Calculated properties

C3HfTa2 in P-3m1, trigonal / SevenNet-0 (machine-learned potential) / volume 12 Å³ per atom
CPb3 in P-4m2 / PET-OMat-S (machine-learned potential) / volume 29 Å³ per atom
AuInO in Cmme, orthorhombic, biaxial ε_∥ = -2%, (100) plane / PBEsol / volume 19 Å³ per atom
MoReS3Se in P3m1, trigonal / PBE+D3(BJ) / volume 17 Å³ per atom
BIn4Sb5 in R3m, rhombohedral / PBE / volume 33 Å³ per atom
Hg4SSeTe2 in P3m1 / Stillinger-Weber (force field) / volume 30 Å³ per atom
MoTa3 in P2/m, monoclinic / rev-vdW-DF2 / volume 17 Å³ per atom
Hg8SSe6W in P3m1, trigonal / rVV10 / volume 31 Å³ per atom
wurtzite InP in P63mc, hexagonal / PBE / volume 26 Å³ per atom [experimental value: InP (F-43m): volume 25.27 Å³/atom (diffraction)]
rutile NbO2 / LDA / volume 11 Å³ per atom [experimental value: NbO2 (I41/a): volume 11.69 Å³/atom (diffraction)]
sulvanite-type Cu3TaSe4 in P-43m, +1.6% uniaxial strain along [111] / r²SCAN+D3(BJ) / volume 22 Å³ per atom
LiMg14Ga in Amm2 / PET-OMat-S (machine-learned potential) / volume 22 Å³ per atom
CuO2Sn in P4/nmm, tetragonal / rev-vdW-DF2 / volume 15 Å³ per atom
half-Heusler BiPtY, +1.6% uniaxial strain parallel to [001] / PBEsol / volume 25 Å³ per atom
Cd5O6Zn in P-3m1, trigonal, external pressure of 20 GPa / LDA / volume 11 Å³ per atom
Si5C2Ge3 in I-4m2, +1% biaxial strain in the (001) plane / PBE / volume 17 Å³ per atom